DFT results

Crystal & Symmetry & Case & observed & Method & Remark & Result \\
\hline
Al$_{3}$P$_{2}$Sb & I$\bar{4}$m2 & uniaxial strain ∥ [001]: +2% & - & DFT-r2SCAN & - & strain-induced change in total energy 2.313 meV atom⁻¹; uniaxial stress (+ tensile, − compressive) 1.635 GPa \\
SrCaPt$_{2}$Mg & Imm2 & - & - & HISS+SOC & - & calculated E$_{g}$ 0.0 eV \\
Ge$_{4}$RuP$_{4}$ & P1 & biaxially strained by +3% in the (001) plane, cell otherwise fixed & - & DFT (LDA) & - & calculated minimum direct band gap 0.819 eV \\
Sc$_{2}$RuIn & P4/mmm & - & volume 19.23 Å³/atom (293 K, diffraction) & PET-OMAD-S (machine-learned potential) & - & mean atomic volume 19 Å³ per atom \\
monoclinic WO3 & P21/c & -3% uniaxial strain along [100] & - & B3LYP & doubtful; without LO-TO splitting & top zone-centre optical mode 1087 cm^-1 \\
GaAl$_{2}$BP$_{4}$ & R3m & cell parameters taken from GaAl$_{2}$BAs$_{4}$ & - & DFT-r2SCAN & - & calculated E$_{g}$ 0.9 eV \\
silver indium telluride & I$\bar{4}$2d & biaxially strained by -2.4% in the (100) plane, cell otherwise fixed & unstrained AgInTe2 (I-42d): band gap 1.04 eV & r2SCAN+SOC & - & calculated E$_{g}$ 0.5 eV \\
MgZn4S3Te2 & I-4m2 & - & - & DFT-PBEsol & - & mean atomic volume 23 Å³ per atom \\